formula & space group & case & theory & remark & result & measured \\
\hline
Zn$_6$S$_3$Se$_2$Te & P3m1 & -0.75% (0001) biaxial strain & HSE & - & atomic volume 22 Å^3/atom & - \\
Ni$_2$GeSb & P-6m2 & - & PBEsol+DMFT & - & largest screened d-shell local moment in the paramagnetic phase 0.056 Bohr magnetons; max. d-shell μ$_{inst}$ 0.975 Bohr magnetons; mass enhancement factor 1.218 & - \\
cubic Mn$_2$RuSn & F-43m & (111) plane strained biaxially by -1.5%, remaining dimensions unchanged & PBEsol+DMFT & - & largest screened d-shell local moment in the paramagnetic phase 3.577 Bohr magnetons; max. d-shell μ$_{inst}$ 3.736 Bohr magnetons & - \\
AgI & Cmme & - & HSE06+D3(BJ) & without LO-TO splitting & highest Γ-point phonon frequency 215 cm⁻¹ & AgI (P63mc): highest zone-centre phonon = 112 cm⁻¹ (nanostructure, Raman scattering) \\
Ti$_6$O & P-31m & (11-20) plane strained biaxially by +2%, remaining dimensions unchanged & GFN1-xTB (tight binding) & - & min. optical phonon freq. at Γ (imag. as negative) 150.1 cm⁻¹ & - \\
Mg3HgS4 & P-43m & -2.25% uniaxial strain along [001] & PBEsol on HSE06 bands+SOC & - & mean mobility of electrons over crystal directions at room temperature 194.2 cm²/Vs; μ$_e$ along the stress axis at room temperature 190.9 cm²/Vs; average μ$_e$ perpendicular to the stress direction at room temperature 195.8 cm²/Vs & - \\
Cs$_2$GeF$_2$Cl$_4$ & I4/mmm & - & HSE & doubtful: it includes the strain energy of another functional's geometry & formation enthalpy -2.0 eV/atom & - \\
Rb2KTcO4 & I-4 & - & GGA-PBEsol & doubtful & orientationally averaged electronic relative permittivity ε$_r$,∞ 3.426; mean long-wavelength refractive index 1.851 & - \\
TiMo$_3$ & P4/mmm & - & GGA-PBEsol & - & elastic constant C$_{13}$ 157.2 GPa; elastic constant C$_{33}$ 401.6 GPa; elastic constant C$_{44}$ 66.76 GPa; Poisson's ratio ν$_H$ in the Hill approximation 0.345; v$_L$ (polycrystal) 6.163 km/s; shear sound speed (polycrystalline) 2.999 km/s & - \\
MgY3S & Pm-3m & - & SCAN+rVV10 & - & atomic volume 28 Å^3/atom & - \\
Ru$_3$RhSn$_8$ & P422 & -1% (100) biaxial strain & MACE-MPA-0 (machine-learned potential) & - & min. optical phonon freq. at Γ (imag. as negative) 65.50 cm⁻¹ & - \\
Ti2Cu3Ag & P-6m2 & - & GGA-PBEsol & - & v$_L$ (polycrystal) 5.309 km/s; shear sound speed (polycrystalline) 2.698 km/s; Debye temperature (elastic) 376.2 K & - \\